Computed values

Within DFT (r2SCAN), monoclinic LaAu2GaO4 (space group C2/m) is found to have a volume per atom of 15.6 A^3/atom. Within PET-OMat-S (machine-learned potential), In3S4 (space group C2/m) is found to have a volume per atom of 23.6 A^3/atom. As measured, In3S4 (Fd-3m) has a volume of 22.02 Å³/atom (diffraction). Within EAM (force field), Ag5Al3 (space group P3m1) is found to have a volume per atom of 16.9 A^3/atom. rhombohedral Li3PtPd8 (space group R-3m) was studied in DFT (PBEsol), where its volume per atom equals 16.5 A^3/atom. Within SCAN+rVV10, trigonal Pb3Cl4Br2 (space group P-3m1) is found to have a volume per atom of 29.6 A^3/atom. Ca4Mg4Si3Ge (space group I4mm) was studied in DFT (PBEsol), where its volume per atom equals 22.9 A^3/atom. Within DFT (r2SCAN), monoclinic BaAl2ZrO6 (space group P21/c) is found to have a volume per atom of 13.7 A^3/atom. Within DFT (PBEsol), Mg2Au2Ga (space group Immm) is found to have a volume per atom of 18.6 A^3/atom. orthorhombic dicobalt carbide (space group Pnnm) was studied in DFT (PBEsol), where its volume per atom equals 8.9 A^3/atom. In experiments on Co2C (Pnnm), the volume is 9.38 Å³/atom (diffraction). Within DFT (PBEsol), In5N4P (space group I-4m2) is found to have a volume per atom of 17.2 A^3/atom. Within r2SCAN+D3(BJ)-ATM, monoclinic C12H4Cl4S4 (space group P21/c) (at 4 GPa) is found to have a volume per atom of 12.4 A^3/atom. Experiment gives C12H4Cl4S4 (P21/c) at ambient pressure a volume of 14.94 Å³/atom (123 K, diffraction). tetragonal gallium antimonide (space group P42/mnm) was studied in DFT (PBEsol), where its volume per atom equals 30.1 A^3/atom.